Simulation summary

compound  symmetry  system  method  remark  result  experiment
Ta-Sn compound Ta5Sn  Cmmm, no. 65  -  MACE-MPA-0 (machine-learned potential)  -  bulk elastic modulus 210 GPa  -
tantalum niobium nitride (TaNbN)  P4/nmm, no. 129  -  PBEsol+DMFT  -  largest paramagnetic-state d-shell local moment at long times 0.090 μ_B; largest unscreened (instantaneous) d-shell local moment 1.699 μ_B; mass enhancement m*/m 1.060  -
Cd6STe5  C222, no. 21  -  PET-OMAD-S (machine-learned potential)  without LO-TO splitting  maximum zone-center phonon frequency (no LO-TO splitting) 244 cm^-1  -
SnNa2GeCl6  R3, no. 146  -  PET-MAD-S 1.6 (machine-learned potential)  -  polycrystalline shear modulus in the Voigt-Reuss-Hill approximation 3.89 GPa; VRH-averaged elastic modulus E 9.87 GPa; elastic modulus C11 14.75 GPa; elastic modulus C12 7.11 GPa; elastic modulus C13 4.12 GPa; elastic modulus C33 8.16 GPa  -
SrMgAu2Si2  P-3m1  -  PET-OMat-S (machine-learned potential)  -  ΔHf -0.49 eV atom⁻¹  -
Ta-Tl compound Ta3Tl  P4/mmm, no. 123  -  r²SCAN+SOC  -  volume 18.8 A^3/atom  -
titanium gold zinc silicide (TiAuZnSi)  Pmmm, no. 47  -  hybrid DFT (HSE06)  -  volume 15.2 A^3/atom  -
Zn4Mg2Se4STe  P1, no. 1  -  PET-MAD-S 1.6 (machine-learned potential)  -  shear sound speed (polycrystalline) 2.275 km/s; Debye temperature from elastic wave velocities 261.7 K  -
Gd2Si2O7  C2/m  +0.75% biaxial strain in the (100) plane  DFT (PBEsol)  -  cell parameter a 6.911 Å; b 9.152 Å; lattice constant c 4.785 Å; mass density 5.413 g/cm³; nearest-neighbor distance averaged over all atoms 1.755 Å; smallest first-neighbour distance of oxygen 1.634 Å  unstrained Gd2Si2O7 (type E (orthorhombic), Pna21): density 5.51 g/cm³ (powder, X-ray density)
sodium aluminum bismuth oxide (NaAl2BiO6)  R3, no. 146  -  r²SCAN+D3(BJ)-ATM  doubtful  static εr 11.6  -
AlSr2SbO6  I4/m, no. 87  -  DFT (r2SCAN)  -  volume 11.7 A^3/atom  -
AgCNS  R3m, no. 160  -  DFT (r2SCAN)  -  volume 22.5 A^3/atom  AgCNS (C2/c): volume 18.00 Å³/atom (293 K, diffraction)
Heusler AlCu2Ti  -  -  AM05  -  volume 13.2 A^3/atom  volume 13.66 Å³/atom (diffraction)
sodium lithium tantalum sulfide (NaLiTa2S4)  P-3m1, no. 164  -1.5% biaxial strain in the (0001) plane  DFT (r2SCAN)  without LO-TO splitting  maximum zone-center phonon frequency (no LO-TO splitting) 436 cm^-1  -
CaGe2Br6  R-3m, no. 166  -  DFT-LDA  -  ΔHf -1.48 eV atom⁻¹  -
Al3InP2Sb2  R3m, no. 160  +0.5% biaxial strain in the (0001) plane  r²SCAN+D4+SOC  -  strain energy per atom 0.570 meV/atom; average in-plane normal stress (+ tensile, − compressive) 0.702 GPa  -